HfTaNb (space group I4mm) by r2SCAN → basal-plane resistivity due to electron-phonon scattering at 300 K 37.74 μΩ-cm, ρc (phonon-limited, 300 K) 65.73 μΩ-cm, λep 1.313, conduction-electron mean free path at 300 K 1.785 nm [experiment: HfTaNb (alloy, Im-3m): electron–phonon coupling constant 0.868 (by McMillan's formula, McMillan formula)]
LaAu2ZnAl2 (space group P-3m1), on the lattice of LaAu2ZnGa2 by PBEsol → basal-plane resistivity due to electron-phonon scattering at 300 K 28.86 μΩ-cm, ρc (phonon-limited, 300 K) 80.75 μΩ-cm, λep 0.934, conduction-electron mean free path at 300 K 4.194 nm
Ti3Cu4Sn2 intermetallic (space group P-62m, hexagonal) by r2SCAN (remark: doubtful) → basal-plane resistivity due to electron-phonon scattering at 300 K 288.3 μΩ-cm, ρc (phonon-limited, 300 K) 98.52 μΩ-cm, λep 0.439, conduction-electron mean free path at 300 K 1.992 nm
Hf2CN (space group P4/nmm) by PBEsol → basal-plane resistivity due to electron-phonon scattering at 300 K 9.274 μΩ-cm, ρc (phonon-limited, 300 K) 27.28 μΩ-cm, λep 0.346, conduction-electron mean free path at 300 K 12.82 nm
V3Mo3Al2C4 (vanadium molybdenum aluminum carbide) (space group P3m1, trigonal) by r2SCAN → basal-plane resistivity due to electron-phonon scattering at 300 K 51.01 μΩ-cm, ρc (phonon-limited, 300 K) 423.7 μΩ-cm, λep 0.799, conduction-electron mean free path at 300 K 2.106 nm
ScZr2N3 (space group P-3m1) by r2SCAN → basal-plane resistivity due to electron-phonon scattering at 300 K 15.75 μΩ-cm, ρc (phonon-limited, 300 K) 21.69 μΩ-cm, λep 0.623, conduction-electron mean free path at 300 K 6.294 nm
D019 Zr3Al by r2SCAN → basal-plane resistivity due to electron-phonon scattering at 300 K 82.54 μΩ-cm, ρc (phonon-limited, 300 K) 33.53 μΩ-cm, λep 0.494, conduction-electron mean free path at 300 K 7.214 nm [experiment: Zr3Al (Pm-3m): resistivity 93 μΩ cm (293 K)]
Sc3CuAl3Ge2 (scandium copper aluminum germanide) (space group P-62m, hexagonal) by r2SCAN → basal-plane resistivity due to electron-phonon scattering at 300 K 27.81 μΩ-cm, ρc (phonon-limited, 300 K) 42.54 μΩ-cm, λep 0.361, conduction-electron mean free path at 300 K 6.250 nm
SrMgPt2Sn intermetallic (space group I-4m2, tetragonal) by r2SCAN → basal-plane resistivity due to electron-phonon scattering at 300 K 13.09 μΩ-cm, ρc (phonon-limited, 300 K) 17.84 μΩ-cm, λep 0.344, conduction-electron mean free path at 300 K 10.12 nm
Y2Ir3Cu (space group R-3m) by r2SCAN → basal-plane resistivity due to electron-phonon scattering at 300 K 38.60 μΩ-cm, ρc (phonon-limited, 300 K) 37.52 μΩ-cm, λep 0.542, conduction-electron mean free path at 300 K 3.450 nm
Ta3B2S (space group P6_3/mmc, hexagonal) by r2SCAN → basal-plane resistivity due to electron-phonon scattering at 300 K 20.20 μΩ-cm, ρc (phonon-limited, 300 K) 31.55 μΩ-cm, λep 0.415, conduction-electron mean free path at 300 K 7.796 nm
BaLiCu2 intermetallic (space group R3m, rhombohedral) by r2SCAN → basal-plane resistivity due to electron-phonon scattering at 300 K 50.98 μΩ-cm, ρc (phonon-limited, 300 K) 140.4 μΩ-cm, λep 0.664, conduction-electron mean free path at 300 K 2.953 nm
Ti2W2C3 (titanium tungsten carbide) (space group I4/mmm, tetragonal) by r2SCAN → basal-plane resistivity due to electron-phonon scattering at 300 K 38.45 μΩ-cm, ρc (phonon-limited, 300 K) 58.08 μΩ-cm, λep 0.840, conduction-electron mean free path at 300 K 2.667 nm
V2Ru3In intermetallic (space group P4/mmm, tetragonal) by PBEsol → basal-plane resistivity due to electron-phonon scattering at 300 K 53.67 μΩ-cm, ρc (phonon-limited, 300 K) 517.2 μΩ-cm, λep 1.079, conduction-electron mean free path at 300 K 2.579 nm
Y3CuGa2Al3 intermetallic (space group P-62m, hexagonal) by r2SCAN → basal-plane resistivity due to electron-phonon scattering at 300 K 40.35 μΩ-cm, ρc (phonon-limited, 300 K) 54.34 μΩ-cm, λep 0.448, conduction-electron mean free path at 300 K 4.912 nm
V2CGe (space group P6_3/mmc, hexagonal) by r2SCAN → basal-plane resistivity due to electron-phonon scattering at 300 K 28.48 μΩ-cm, ρc (phonon-limited, 300 K) 31.33 μΩ-cm, λep 0.490, conduction-electron mean free path at 300 K 4.522 nm [experiment: resistivity 21 μΩ cm (295 K), resistivity 36 μΩ cm (300 K)]
TiP-type zirconium monoarsenide, pressurized to 2.5 GPa by r2SCAN → basal-plane resistivity due to electron-phonon scattering at 300 K 29.65 μΩ-cm, ρc (phonon-limited, 300 K) 48.37 μΩ-cm, λep 0.237, conduction-electron mean free path at 300 K 8.295 nm [experiment: ZrAs (P63/mmc) at ambient pressure: resistivity 393 μΩ cm (powder, 300 K, four-lead)]
Cu3S2 (copper sulfide) (space group R32, rhombohedral) by r2SCAN (remark: doubtful) → basal-plane resistivity due to electron-phonon scattering at 300 K 146.5 μΩ-cm, ρc (phonon-limited, 300 K) 242.8 μΩ-cm, λep 1.252, conduction-electron mean free path at 300 K 1.097 nm
ScZrSnC (space group P-3m1) by PBEsol (remark: doubtful) → basal-plane resistivity due to electron-phonon scattering at 300 K 20.12 μΩ-cm, λep 0.305, conduction-electron mean free path at 300 K 6.928 nm
LaSn2Ge2 (lanthanum tin germanide) (space group P-3m1, trigonal) by PBEsol → basal-plane resistivity due to electron-phonon scattering at 300 K 48.84 μΩ-cm, ρc (phonon-limited, 300 K) 62.89 μΩ-cm, λep 1.094, conduction-electron mean free path at 300 K 2.759 nm
SrYZn2Ga2 intermetallic (space group P-3m1, trigonal) by r2SCAN → basal-plane resistivity due to electron-phonon scattering at 300 K 26.41 μΩ-cm, ρc (phonon-limited, 300 K) 56.88 μΩ-cm, λep 0.403, conduction-electron mean free path at 300 K 7.755 nm
Sc4InN2S (space group P-6m2) by r2SCAN (remark: doubtful) → basal-plane resistivity due to electron-phonon scattering at 300 K 19.47 μΩ-cm
BaAgCu intermetallic (space group P-6m2, hexagonal) by r2SCAN → basal-plane resistivity due to electron-phonon scattering at 300 K 12.34 μΩ-cm, ρc (phonon-limited, 300 K) 21.54 μΩ-cm, λep 0.207, conduction-electron mean free path at 300 K 15.63 nm
RuNiRh intermetallic (space group I4mm, tetragonal) by r2SCAN → basal-plane resistivity due to electron-phonon scattering at 300 K 10.72 μΩ-cm, ρc (phonon-limited, 300 K) 12.99 μΩ-cm, λep 0.445, conduction-electron mean free path at 300 K 4.938 nm
V3Mo3Sn2 intermetallic (space group R32, rhombohedral), at the lattice parameters of V3Mo3Ge2 by PBEsol → basal-plane resistivity due to electron-phonon scattering at 300 K 34.74 μΩ-cm, ρc (phonon-limited, 300 K) 32.31 μΩ-cm, λep 0.285, conduction-electron mean free path at 300 K 5.957 nm
Hf2SiP3 (space group P-4m2, tetragonal) by PBEsol (remark: doubtful) → basal-plane resistivity due to electron-phonon scattering at 300 K 17.42 μΩ-cm, ρc (phonon-limited, 300 K) 116.7 μΩ-cm, λep 0.484, conduction-electron mean free path at 300 K 9.490 nm
TiNbSnC (titanium niobium tin carbide) (space group P6_3mc, hexagonal), at the lattice parameters of TiNbGaC by PBEsol → basal-plane resistivity due to electron-phonon scattering at 300 K 12.42 μΩ-cm, ρc (phonon-limited, 300 K) 36.11 μΩ-cm, λep 0.366, conduction-electron mean free path at 300 K 8.925 nm
ZrTiLiIn intermetallic (space group P4mm, tetragonal) by PBEsol (remark: doubtful) → basal-plane resistivity due to electron-phonon scattering at 300 K 40.04 μΩ-cm, ρc (phonon-limited, 300 K) 37.63 μΩ-cm, λep 0.128, conduction-electron mean free path at 300 K 9.921 nm
NbPdSi (niobium palladium silicide) (space group I4mm, tetragonal) by r2SCAN → basal-plane resistivity due to electron-phonon scattering at 300 K 50.49 μΩ-cm, ρc (phonon-limited, 300 K) 176.7 μΩ-cm, λep 1.107, conduction-electron mean free path at 300 K 3.005 nm
CaVB4 (calcium vanadium boride) (space group P6/mmm, hexagonal), at the lattice parameters of CaNbB4 by r2SCAN → basal-plane resistivity due to electron-phonon scattering at 300 K 24.49 μΩ-cm, ρc (phonon-limited, 300 K) 59.99 μΩ-cm, λep 0.496, conduction-electron mean free path at 300 K 4.604 nm
Sr2Ir2InSi (strontium iridium indium silicide) (space group P4mm, tetragonal) by r2SCAN → basal-plane resistivity due to electron-phonon scattering at 300 K 42.82 μΩ-cm, ρc (phonon-limited, 300 K) 36.84 μΩ-cm, λep 0.301, conduction-electron mean free path at 300 K 6.186 nm
ScZrNi4Ga2 intermetallic (space group P-6m2, hexagonal), at the lattice parameters of LaZrNi4Ga2 by r2SCAN → basal-plane resistivity due to electron-phonon scattering at 300 K 25.76 μΩ-cm, ρc (phonon-limited, 300 K) 91.78 μΩ-cm, λep 0.494, conduction-electron mean free path at 300 K 3.965 nm